First-principles data

compound  space group  case  method  remark  result  measured
Mo7ReS16  #38  -  r2SCAN+rVV10  -  cell volume per atom 18.1 Å³/atom  -
PtTaTe5  #63  (010) surface  r2SCAN+D4  -  surface energy per unit area 0.15 J/m^2  -
Bi2MgRh  #164  -  r2SCAN  -  total magnetic moment per atom 0.00 μB/atom  -
Cr2O5P  #15  (010) surface  r2SCAN+U+rVV10  perhaps lowered by a distortion  surface energy per unit area 1.41 J/m^2  -
Ga2Hg5Se8  #119  -  r2SCAN+rVV10  -  crystallographic density Dx 7.27 g/cm3; E_hull (compound itself excluded from the hull) 21 meV atom⁻¹; atomisation energy per atom 2.48 eV/atom  Ga2Hg5Se8 (cubic): density 7.3806 g/cm³ (X-ray density)
B2F2O3Sn  #157  (10-10) surface  band alignment in G0W0 (on r2SCAN's bands)  -  G0W0 ionization potential 8.30 eV; one-shot GW electron affinity at the most stable facet 1.04 eV  -
Br4NaORu  #12  -  r2SCAN+rVV10  the magnetic order is undecided  total magnetic moment per atom 0.00 μB/atom  -
10H-zinc sulphide  #186  -  r2SCAN  -  cell volume per atom 19.6 Å³/atom  volume 19.76 Å³/atom (10-layer polytype, diffraction)
In7Pt2Zr  #139  (116) surface  r2SCAN  -  surface energy per unit area 0.86 J/m^2  -
monoclinic copper oxyselenite  -  -  r2SCAN  -  maximum local moment m_max 0.64 μ_B; μ0M 0.00 T; energy gain of the FM state over the most stable alternative spin configuration -12 meV per magnetic atom  Cu2O(SeO3) (P213): ordered moment 0.61 μB (for Cu, total ordered moment per Cu, two-sublattice ferrimagnetic model, neutron powder diffraction), net moment 0.143 μB/atom (at 2 K, by SQUID magnetometry, on a single crystal)
Au2BaPt3  #191  -  r2SCAN  -  total magnetic moment per atom 0.00 μB/atom  -
AsCuGa2Te2  #119  -  r2SCAN+rVV10  -  cell volume per atom 25.4 Å³/atom  -
columbite-type nickel metavanadate  -  -  r2SCAN+U+rVV10  the magnetic order is undecided  maximum local moment m_max 1.66 μ_B; μ0M 0.27 T; energy gain of the FM state over the most stable alternative spin configuration 0.0 meV per magnetic atom  -
AlSe3Si  #162  v_{Se}^0, under selenium-rich conditions  r2SCAN  -  defect formation energy 2.33 eV  -
α-gadolinium molybdate  -  -  r2SCAN+U+rVV10  -  incompressibility 81 GPa  -
FeGa3 (iron trigallide)  #136  -  HSE06  -  calculated band gap 0.97 eV  -